First-principles data

Calculations on ordered CdSe0.5S0.5 (P3m1) with Stillinger-Weber (force field) yield a volume per atom of 26.2 Å³/atom. Calculations on O4Sn2Ti (P42/mbc) with DD-r2SCANH yield a theoretical largest gap near EF of 2.305 eV and a theoretical energy separation between the highest filled and lowest empty states of 2.305 eV. Experimentally, O4Sn2Ti (P42/mbc) has a band gap of 1.5 eV (powder, surface photovoltage spectroscopy). Calculations on a neutral vacancy on the Cd sublattice (site 1 of 5) in Cd5Pb2Te7 (P1) (28-atom cell, μi = μi(pure element)) with DFT-PBEsol yield an E_f of 1.86 eV. Calculations on a CaGe2PtZn(100) slab (I-4m2) (6.2 Å thick film) with r2SCAN+SOC (remark: doubtful) yield a density of states within about 0.2 eV of the Fermi energy of 0.391 states/eV per atom. Calculations on In-site Zn in Au2InSb (Pm) (1-in-8 replacement) with DFT-r2SCAN yield a unit-cell parameter a of 4.112 Å, a b lattice parameter of 3.929 Å, a lattice constant c of 5.582 Å, an average nearest-neighbor distance at the 6-coordinate dopant site of 2.732 Å and a ΔV/V (per-atom volumes) of -0.908 %. Calculations on Ti-site Mn in Al3RhRu3Ti (P4mm) (1-in-4 replacement) with MACE-MPA-0 (machine-learned potential) yield a substitution energy of 1.14 eV. Calculations on a neutral vacancy on the Ti sublattice in HfSi2Ti2 (P4/mbm) (simulation box of 30 atoms) with DFT-HSE06 yield a density of states within about 0.4 eV of the Fermi energy of 0.524 states/eV per atom. Calculations on neutral Ga on the Si site in Ga2SiTa5 (Fmmm) (simulation box of 32 atoms) with AM05 yield a density of states within about 0.4 eV of the Fermi energy of 0.448 states/eV per atom.